1. Lu7Zr8N16 (space group R-3m, no. 166), (0001) face: DFT-PBEsol work function Φ 6.66 eV
2. Pt3Pb3Bi4 (space group P4/m), (113) surface: DFT (r2SCAN) surface formation energy 0.47 J/m²
3. Ta7Ni18Pd3 (space group C2/m, no. 12): DFT (r2SCAN) E_f -0.33 eV per atom
4. HfNi4Cu (space group R3m, no. 160): DFT (r2SCAN) spin polarization of the current (negative for minority spin) 5 %, min. plasma freq. over all directions 2.67 eV, ħω_p (largest principal component) 3.16 eV, product of bulk resistivity and electron mean free path 15.0 10⁻¹⁶ Ω m², minimum ρλ over the transport axes 13.8 10⁻¹⁶ Ω m², worst-axis ρλ product 18.2 10⁻¹⁶ Ω m²
5. IrSi2 (space group P-3m1, no. 164): DFT (r2SCAN) E_f -0.40 eV per atom
6. CaCu2O3 (space group Pmmn, no. 59): r2SCAN+U K_0 64 GPa
7. EuGe15SiTe31 (space group P1, no. 1): r2SCAN+rVV10 density ρ 5.41 g/cm^3, decomposition energy ΔE_d (compound minus competing phases) 51 meV per atom
8. CoPS (space group P213): r2SCAN+rVV10 atomic volume 13.1 Å³/atom
9. MgThGe3O9 (space group R-3): DFT (r2SCAN) K_0 195 GPa
10. CaB (space group Cmcm, no. 63): DFT (r2SCAN) net magnetic moment μ 0.00 μB per atom
11. AlSiTe (space group R-3m, no. 166): DFT (r2SCAN) net magnetic moment μ 0.00 μB per atom
12. Li6Ga5N7 (space group R3m, no. 160), (11-20) face: DFT (r2SCAN) ionization energy 4.12 eV
13. ZnMo2O7 (space group P-421m), no spin: r2SCAN+U atomic volume 15.6 Å³/atom
14. MgNi3In2 (space group P-3m1, no. 164): DFT (r2SCAN) K_0 125 GPa
15. CoRh2Cd (space group Fm-3m, no. 225): DFT (r2SCAN) atomic volume 14.7 Å³/atom
16. Ba2AlSbS5 (space group Pnma, no. 62): HSEsol net magnetic moment μ 0.00 μB per atom
17. MoMn2FeSn8 (space group P422, no. 89): DFT (r2SCAN) K_0 73 GPa
18. KEuSi (space group Cmcm): r2SCAN+rVV10 E_f -0.33 eV per atom
19. orthorhombic copper germanium selenide: DFT (r2SCAN) E_f -0.29 eV per atom [experiment: formation enthalpy -174.5 kJ/mol (298 K, EMF)]
20. MgInGaF6 (space group Pnma, no. 62), start: r²SCAN: GW (G₀W₀@r2SCAN) calculated bandgap 7.39 eV
21. Cr5B3 (space group I4/mcm, no. 140), (102) face, spin-restricted: DFT (r2SCAN) work function Φ 4.66 eV [experiment: Cr5B3 (I4/mcm): work function 2.74 eV (298 K)]
22. wurtzite-derived Zn2PN3: hybrid DFT (HSE06) calculated bandgap 4.16 eV [experiment: band gap 4.2 eV (powder, N K-edge X-ray emission and absorption spectroscopy)]
23. Sc2HfPb2N2 (space group P-3m1, no. 164): r2SCANh net magnetic moment μ 0.00 μB per atom
24. Ba6BiAl(BO3)6 (space group R-3, no. 148): G₀W₀@r2SCAN calculated G0W0 band gap 5.93 eV